Compound & Space group & System & Method & Remark & Result & lab value \\
\hline
tetragonal ordered Sn$_{0.5}$Ge$_{0.25}$Si$_{0.25}$ & P-4m2 & under 4 GPa & DFT (LDA) & doubtful: the gap is so narrow that the bands may be crossed or inverted & theoretical minimum direct band gap 0.261 eV & - \\
monoclinic CsI$_2$ & C2/m & - & DFT-PBEsol & - & atomic volume 52.0 A^3/atom & - \\
orthorhombic ordered Cd$_{0.5}$Mg$_{0.5}$S$_{0.25}$Te$_{0.5}$Se$_{0.25}$ & Amm2 & - & PET-OMat-S (machine-learned potential) & without LO-TO splitting & highest-frequency Γ mode without LO–TO splitting 282 cm-1 & - \\
hexagonal WC & P-6m2 & - & optPBE-vdW & without LO-TO splitting & highest-frequency Γ mode without LO–TO splitting 596 cm-1 & - \\
rhombohedral AgNa$_2$LaI$_6$ & R3 & - & SevenNet-l3i5+D3(BJ) (machine-learned potential) & - & bulk modulus 21 GPa & - \\
SnS2 & Fd-3m & - & DFT (r2SCAN) & - & length of lattice vector a 10.44 Å; ρ 4.274 g/cm3; mean nearest-neighbour distance 2.578 Å; minimum first-shell coordination distance d$_{min}$ of Sn 2.578 Å; longest Sn–X distance (X = first-shell neighbor) 2.578 Å & SnS2 (hexagonal, P-3m1): density = 4.51 g/cm³ \\
orthorhombic MgHfZnGa & Pmmm & lattice fixed to that of MgTiZnGa & DFT (r2SCAN) & - & density of states N(E) averaged over approximately E$_F$ ± 0.2 eV 0.291 states/eV per atom; average Fermi velocity 6.747 10⁵ m/s & - \\
orthorhombic FrRb$_3$TeSe & I2$_1$2$_1$2$_1$ & - & DFT (r2SCAN) & - & mean clamped-ion dielectric constant 3.283; orientationally averaged refractive index in the long-wavelength limit 1.812 & - \\
tetragonal Pb$_4$Bi$_2$O & I4/mmm & - & vdW-DF-cx & - & atomic volume 29.4 A^3/atom & - \\
monoclinic PbCl$_4$ & C2/c & under 3 GPa & LDA+SOC & - & atomic volume 23.3 A^3/atom & PbCl4 (C2/c) at ambient pressure: volume = 30.40 Å³/atom (150 K, diffraction) \\
TaZnBi & I4/mmm & - & PET-OMat-S (machine-learned potential) & - & formation energy from the elements 0.14 eV/atom & - \\
cubic ScIr$_3$ & Pm-3m & lattice fixed to that of TiIr$_3$ & DFT (r2SCAN) & - & lowest zone-centre optic mode frequency (negative when imaginary) 141.5 cm-1 & - \\
B11 TiAu & - & - & DFT-PBEsol & - & elastic constant C$_{13}$ 133.2 GPa; elastic constant C$_{33}$ 229.2 GPa; elastic constant C$_{44}$ 100.4 GPa; Poisson's ratio (Hill) 0.309; polycrystalline longitudinal sound velocity 4.555 km s⁻¹; polycrystalline transverse sound velocity 2.397 km s⁻¹ & - \\
RbKAu2SeS & Amm2 & - & SCAN+rVV10 & - & atomic volume 29.3 A^3/atom & - \\
orthorhombic V$_2$W$_3$C$_5$ & Amm2 & - & DFT (r2SCAN) & - & ρ 11.90 g/cm3; mean nearest-neighbour distance 2.156 Å; length of lattice vector a 2.779 Å; unit-cell edge length b 14.38 Å; c-axis lattice parameter 4.979 Å; mean distance between the vanadium site and the 6 closest atoms 2.149 Å & - \\
Al3NPAs & Imm2 & -1% biaxial strain in the (001) plane & PBEsol on HSE06 bands+SOC & - & electron mobility averaged over all directions at 300 K 1009 cm2/V·s; 300 K electron mobility averaged within the strain plane 851.8 cm2/V·s & - \\
BeCdSe2 & P-4m2 & - & rVV10 & - & atomic volume 23.2 A^3/atom & - \\
orthorhombic IrCuAl$_2$ & Cmme & - & BEEF-vdW & - & atomic volume 13.7 A^3/atom & - \\
rhombohedral RbNa$_2$As & R-3m & - & hybrid DFT (HSE06) & - & theoretical minimum direct band gap 0.532 eV & - \\
monoclinic RbLiZnO$_2$ & C2/m & - & AK13 & - & electron effective mass m* 0.51 mₑ & - \\
tetragonal ZrVAs & I4/mmm & - & DFT (r2SCAN) & - & density of states N(E) averaged over approximately E$_F$ ± 0.2 eV 0.585 states/eV per atom & - \\
rhombohedral BaPt$_3$ & R-3m & -4.5% strain applied along the [11-20] axis & hybrid DFT (HSE06) & without LO-TO splitting & highest-frequency Γ mode without LO–TO splitting 201 cm-1 & - \\
orthorhombic HfNbSi & Ima2 & - & DFT (r2SCAN) & - & ρ 9.577 g/cm3; mean nearest-neighbour distance 2.662 Å; length of lattice vector a 5.156 Å; unit-cell edge length b 6.359 Å; c-axis lattice parameter 6.335 Å; mean distance between the niobium site and the 15 closest atoms 3.093 Å & - \\
MgCd2S3 & P-3m1 & - & LAK & - & theoretical minimum direct band gap 2.358 eV & - \\
monoclinic KSnHI$_2$ & P2$_1$/m & - & rVV10 & - & formation energy from the elements -0.87 eV/atom & - \\
tetragonal MgCuAl & I4mm & lattice fixed to that of MgZnAl & hybrid DFT (HSE06) & doubtful: the k-mesh, or the interpolation on it, may be too coarse & density of states N(E) averaged over approximately E$_F$ ± 0.2 eV 0.300 states/eV per atom; average Fermi velocity 11.01 10⁵ m/s & - \\
tetragonal MgAl$_2$Se$_4$ & I-42m & under biaxial strain of +3% in the (001) plane, other dimensions fixed & hybrid DFT (HSE06) & - & theoretical bandgap 2.84 eV & - \\
tetragonal BaIrRhB$_2$ & I-4m2 & - & DFT (r2SCAN) & - & length of lattice vector a 3.923 Å; c-axis lattice parameter 11.45 Å; ρ 8.554 g/cm3; mean nearest-neighbour distance 2.379 Å & - \\
trigonal CsKAsF$_6$ & P3m1 & - & hybrid DFT (HSE06) & - & atomic volume 19.5 A^3/atom & - \\
Ti5NbC3N3 & P3m1 & - & hybrid DFT (HSE06) & - & density of states N(E) averaged over approximately E$_F$ ± 0.4 eV 0.268 states/eV per atom & - \\
CaCdAsH & P63mc & +1.5% uniaxial strain along [11-20] & B1WC & - & atomic volume 19.8 A^3/atom & - \\
rhombohedral K$_2$LiSb & R3m & - & hybrid DFT (HSE06) & - & lowest zone-centre optic mode frequency (negative when imaginary) 87.27 cm-1 & - \\